Simulation summary

At the HSE06 with independent particles, at long wavelengths level, monoclinic scandium oxyfluoride shows a Δn(ω→0) (IPA on HSE06 bands) of 0.095 and an independent-particle refractive index n(λ → ∞) from the HSE06 band structure of 1.77.
According to HSE06 with independent particles, at long wavelengths, Ag2Se2SnTe in Cmc21 has a Δn(ω→0) (IPA on HSE06 bands) of 0.056 and an independent-particle refractive index n(λ → ∞) from the HSE06 band structure of 2.84.
According to HSE06 with independent particles, at long wavelengths, thallium manganese fluoride (Tl2Mn3F8) in C2/m has a Δn(ω→0) (IPA on HSE06 bands) of 0.014 and an independent-particle refractive index n(λ → ∞) from the HSE06 band structure of 1.60.
At the HSE06 with independent particles, at long wavelengths level, thallium cobalt fluoride (Tl2CoF5) in P4/mmm shows a Δn(ω→0) (IPA on HSE06 bands) of 0.012 and an independent-particle refractive index n(λ → ∞) from the HSE06 band structure of 1.73.
Measurements on Cs2CrO4 (Pnma) find a refractive index of 1.753 (powder, at 589 nm, middle principal value, grain immersion in white light). At the HSE06 with independent particles, at long wavelengths level, caesium chromate in Pnma shows a Δn(ω→0) (IPA on HSE06 bands) of 0.009 and an independent-particle refractive index n(λ → ∞) from the HSE06 band structure of 1.81.
According to HSE06 with independent particles, at long wavelengths, Ag2CdSiSe2S2 in C2 has a Δn(ω→0) (IPA on HSE06 bands) of 0.055 and an independent-particle refractive index n(λ → ∞) from the HSE06 band structure of 2.42.
At the HSE06 with independent particles, at long wavelengths level, LiCa3RuO6 in R-3c shows a Δn(ω→0) (IPA on HSE06 bands) of 0.027 and an independent-particle refractive index n(λ → ∞) from the HSE06 band structure of 2.11.